First-principles data

## tetragonal CdPb₃Cu₂O₆ in No. 99
MACE-MPA-0 (machine-learned potential) results
remark: doubtful: it includes the strain energy of another functional's geometry
formation energy from the elements: -0.94 eV/atom

## orthorhombic Ga₂YN₃ in No. 71
DFT (r2SCAN) results
electron effective mass m*: 0.14 m_0

## monoclinic Fe₃NiAs₈ in No. 10
DFT-PBE results
largest on-site spin moment: 0.520 μB

## cubic ordered Ba₀.₅Ca₀.₅HfO₃ in No. 225
MACE-MPA-0 (machine-learned potential) results
VRH shear modulus G: 95.60 GPa
Hill-averaged Young's modulus: 240.7 GPa
second-order elastic constant C11: 325.4 GPa
second-order elastic constant C12: 86.70 GPa
second-order elastic constant C44: 82.38 GPa
ν_H: 0.259

## triclinic ordered Sn₀.₅Si₀.₂₅Ge₀.₂₅O₂ in No. 1, +1.6% biaxial strain in the (010) plane, other dimensions held
DFT-PBEsol results
ΔE vs. the undeformed cell: 1.564 meV/atom
direction-averaged in-plane stress σ_ip (positive for tension): 0.863 GPa

## orthorhombic triiron carbide (Fe₃C) in No. 62, +1.5% biaxial strain in the (100) plane, other dimensions held
DFT-PBEsol results
electron spin polarization in an energy window around E_F: -13.80 %
largest on-site spin moment: 1.833 μB

## 2H-tin(IV) sulfide, +1.2% biaxial strain in the (0001) plane
PBE+D3(BJ) results
unit-cell parameter a: 3.711 angstrom
c: 5.735 angstrom
crystallographic density D_x: 4.438 g/cm^3
avg. NN distance r_NN: 2.594 angstrom
shortest S–neighbor distance in the first coordination shell: 2.594 angstrom
longest center-to-vertex distance in the S coordination polyhedron: 2.594 angstrom
lab value: unstrained SnS2 (CdI2 type, P-3m1): a = 3.65, c = 5.89 Å; unstrained SnS2 (P-3m1): density = 4.5 g/cm³ (288 to 298 K)

## antifluorite Li2S in Fm-3m
DFT-PBEsol results
crystallographic density D_x: 1.688 g/cm^3
avg. NN distance r_NN: 2.449 angstrom
unit-cell parameter a: 5.655 angstrom
mean Li-site bond distance (CN = 4): 2.449 angstrom
lab value: density = 1.64 g/cm³, a = 5.716 Å